Calculated properties

compound  space group  case  method  result  measured
C1 Si5  P-6m2  biaxially strained by +1% in the (0001) plane  r2SCAN meta-GGA  lattice constant a 3.612 Å; lattice constant c 18.02 Å; density 2.487 g/cm³; mean distance to the nearest neighbour 2.139 Å; shortest distance from Si to its first shell of neighbours 1.928 Å; longest distance from Si to its first shell of neighbours 2.355 Å  -
Sr2HfRuO6  P4/mmm  -1.5% biaxial strain in the (110) plane  DFT (PBE)  lattice constant a 5.700 Å; lattice constant c 3.996 Å; density 7.047 g/cm³; mean distance to the nearest neighbour 2.153 Å; shortest distance from Ru to its first shell of neighbours 1.961 Å; longest distance from Ru to its first shell of neighbours 2.005 Å  -
Co1 Li6 Mn2 O6  C2/c  -  PBE+U  lattice constant a 11.77 Å; lattice constant b 10.51 Å; lattice constant c 5.419 Å; β of the conventional cell 114.1 °  -
Co2 Mo2 Ni1 Si4  P3m1  -  DFT (PBEsol)  lattice constant a 3.746 Å; lattice constant c 9.959 Å; density 6.596 g/cm³; mean distance to the nearest neighbour 2.314 Å; shortest distance from Si to its first shell of neighbours 2.277 Å; longest distance from Si to its first shell of neighbours 2.791 Å  -
Nb1 Se8 Ta2 W1  P3m1  6 GPa  PBE+D3(BJ)  lattice constant a 3.318 Å; lattice constant c 24.15 Å; density 9.164 g/cm³; mean distance to the nearest neighbour 2.553 Å; mean distance from the Ta site to its 6 nearest neighbours 2.562 Å  -
Ag2 Br1 Cl1  R-3m  -  DFT-LDA  lattice constant a 3.884 Å; lattice constant c 18.79 Å; density 6.718 g/cm³; mean distance to the nearest neighbour 2.715 Å  -
NdFe4Al8  I4/mmm  -  DFT (PBE)  lattice constant a 8.780 Å; lattice constant c 5.037 Å  a = 8.78, c = 5.04 Å (ThMn12 type, X-ray diffraction)
InGaO3  R-3  +0.8% biaxial strain in the (0001) plane  DFT (PBEsol)  lattice constant a 5.284 Å; lattice constant c 14.02 Å; density 6.835 g/cm³; mean distance to the nearest neighbour 1.997 Å; shortest distance from O to its first shell of neighbours 1.966 Å; longest distance from O to its first shell of neighbours 2.281 Å  -
C1 Ge1 Sn1 V1  R3m  4 GPa  rev-vdW-DF2  lattice constant a 3.082 Å; lattice constant c 24.68 Å; density 6.238 g/cm³; mean distance to the nearest neighbour 2.164 Å; shortest distance from Sn to its first shell of neighbours 2.322 Å; longest distance from Sn to its first shell of neighbours 2.322 Å  -
Mn1 O6 Sr2 V1  P4/mmm  4 GPa  DFT (PBEsol)  lattice constant a 3.797 Å; lattice constant c 7.483 Å; density 5.805 g/cm³; mean distance to the nearest neighbour 2.030 Å; mean distance from the Mn site to its 6 nearest neighbours 1.893 Å  -
Ag1 Cu2 Ni1  R3m  +1% axial strain in the [0001] direction  DFT (PBE)  lattice constant a 2.668 Å; lattice constant c 25.91 Å; density 9.160 g/cm³; mean distance to the nearest neighbour 2.564 Å; shortest distance from Ag to its first shell of neighbours 2.668 Å; longest distance from Ag to its first shell of neighbours 2.793 Å  -
Al1 Ga1 O6 Sc2  R3  -  DFT (PBEsol)  lattice constant a 5.123 Å; lattice constant c 13.47 Å; density 4.600 g/cm³; mean distance to the nearest neighbour 1.938 Å; shortest distance from Al to its first shell of neighbours 1.881 Å; longest distance from Al to its first shell of neighbours 1.983 Å  -
Zr2Si3C3Sn2  P3m1  -  r2SCAN meta-GGA  lattice constant a 3.203 Å; lattice constant c 18.62 Å; density 5.422 g/cm³; mean distance to the nearest neighbour 2.139 Å; shortest distance from Si to its first shell of neighbours 1.814 Å; longest distance from Si to its first shell of neighbours 1.958 Å  -
B2 MgAu  Pm-3m  12 GPa  DFT (PBEsol)  lattice constant a 3.149 Å; density 11.76 g/cm³; mean distance to the nearest neighbour 2.727 Å; shortest distance from Mg to its first shell of neighbours 2.727 Å; longest distance from Mg to its first shell of neighbours 2.727 Å; change in volume -9.561 %  MgAu (Pm-3m) at ambient pressure: a = 3.27 Å (diffraction)
Cu1 Mg1 Zn1  Imma  +1% axial strain in the [100] direction  DFT (PBEsol)  lattice constant a 5.044 Å; lattice constant b 5.038 Å; lattice constant c 6.998 Å; density 5.724 g/cm³; mean distance to the nearest neighbour 2.627 Å; shortest distance from Mg to its first shell of neighbours 2.887 Å  -
Mn3 O6 Rh1  P21/c  -  PBE+U  lattice constant a 5.088 Å; lattice constant b 5.243 Å; lattice constant c 9.497 Å; β of the conventional cell 122.0 °  -
Sc2InN3  C2/m  +0.75% uniaxial strain along [001]  DFT (PBEsol)  lattice constant a 16.59 Å; lattice constant b 3.206 Å; lattice constant c 5.602 Å; density 5.827 g/cm³; mean distance to the nearest neighbour 2.236 Å; shortest distance from In to its first shell of neighbours 2.290 Å  -
Hf1 Se2 Te2 Ti1  -  sheet, +1.2% in-plane uniaxial strain perpendicular to the shortest lattice vector  DFT (PBE)  lattice constant a 3.707 Å; lattice constant b 6.630 Å; mean distance to the nearest neighbour 2.683 Å; height between the outermost atoms 3.624 Å; shortest distance from Ti to its first shell of neighbours 2.609 Å; longest distance from Ti to its first shell of neighbours 2.799 Å  -
S2 Se1 Te1 Zn4  Pmm2  biaxially strained by -1% in the (010) plane  DFT (PBEsol)  lattice constant a 3.940 Å; lattice constant b 4.012 Å; lattice constant c 11.02 Å; density 5.074 g/cm³; mean distance to the nearest neighbour 2.391 Å; shortest distance from Se to its first shell of neighbours 2.426 Å  -
TiMoAlC  P-3m1  +3% biaxial strain in the (0001) plane  DFT (PBEsol)  lattice constant a 3.111 Å; lattice constant c 13.18 Å; density 5.493 g/cm³; mean distance to the nearest neighbour 2.282 Å; shortest distance from Ti to its first shell of neighbours 2.118 Å; longest distance from Ti to its first shell of neighbours 2.118 Å  -
Cd2V2O7  C2/m  -2.4% biaxial strain in the (001) plane  r2SCAN meta-GGA  lattice constant a 6.890 Å; lattice constant b 8.846 Å; lattice constant c 5.131 Å; density 4.760 g/cm³; mean distance to the nearest neighbour 1.806 Å; shortest distance from O to its first shell of neighbours 1.704 Å  Cd2V2O7 (C2/m): a = 7.088, b = 9.091, c = 4.963 Å (on the paper's own axes)
Ba2 Bi1 O6 Ta1  P4/mmm  16 GPa  DFT-LDA  lattice constant a 4.117 Å; lattice constant c 8.230 Å; density 9.054 g/cm³; mean distance to the nearest neighbour 2.178 Å; shortest distance from O to its first shell of neighbours 1.895 Å; longest distance from O to its first shell of neighbours 2.058 Å  -
Ga4Al2P3Sb3  P-4m2  P-4m2 order with 44% unlike pairs  DFT (PBE)  lattice constant a 4.139 Å; lattice constant c 17.59 Å; density 4.361 g/cm³; mean distance to the nearest neighbour 2.492 Å  -
Hf1 S4 V1  -  sheet  DFT (PBE)  lattice constant a 3.455 Å; lattice constant b 6.001 Å; mean distance to the nearest neighbour 2.430 Å; height between the outermost atoms 2.954 Å  -
TaNbO5  Pm  -1.5% biaxial strain in the (001) plane  DFT (PBEsol)  lattice constant a 3.782 Å; lattice constant b 3.798 Å; lattice constant c 6.845 Å; density 6.221 g/cm³; mean distance to the nearest neighbour 1.901 Å; shortest distance from Nb to its first shell of neighbours 1.866 Å  -
Mg2 O3 Zn1  P-3m1  +0.8% axial strain in the [0001] direction  r2SCAN meta-GGA  lattice constant a 2.987 Å; lattice constant c 7.364 Å; density 4.728 g/cm³; mean distance to the nearest neighbour 2.107 Å; shortest distance from O to its first shell of neighbours 2.098 Å; longest distance from O to its first shell of neighbours 2.139 Å  -
C2 Ge3  Imm2  4 GPa  rev-vdW-DF2  lattice constant a 2.950 Å; lattice constant b 2.963 Å; lattice constant c 31.13 Å; density 5.903 g/cm³; mean distance to the nearest neighbour 2.064 Å; shortest distance from C to its first shell of neighbours 1.701 Å  -
NbVN2  P-6  -  DFT (PBEsol)  lattice constant a 4.908 Å; lattice constant c 5.493 Å; density 7.471 g/cm³; mean distance to the nearest neighbour 2.109 Å  -
HfRu2NiSi4  Pm  -0.5% uniaxial strain along [001]  r2SCAN meta-GGA  lattice constant a 6.054 Å; lattice constant b 3.077 Å; lattice constant c 6.157 Å; density 7.989 g/cm³; mean distance to the nearest neighbour 2.358 Å; shortest distance from Ru to its first shell of neighbours 2.438 Å  -
B6 Co21 Fe2  Fm-3m  -  DFT (PBE)  lattice constant a 10.41 Å; density 8.320 g/cm³; mean distance to the nearest neighbour 2.108 Å  -
Al1 O6 V3  R3  -1.2% axial strain in the [0001] direction  DFT (PBE)  lattice constant a 4.989 Å; lattice constant c 13.64 Å; density 4.671 g/cm³; mean distance to the nearest neighbour 1.937 Å; shortest distance from Al to its first shell of neighbours 1.871 Å; longest distance from Al to its first shell of neighbours 1.999 Å  -
KCu2NbSe4  Ama2  -  DFT (PBE)  lattice constant a 7.806 Å; lattice constant b 19.23 Å; lattice constant c 5.720 Å; density 4.447 g/cm³; mean distance to the nearest neighbour 2.568 Å; shortest distance from Cu to its first shell of neighbours 2.447 Å  a = 7.645, b = 18.791, c = 5.663 Å (diffraction, on the paper's own axes)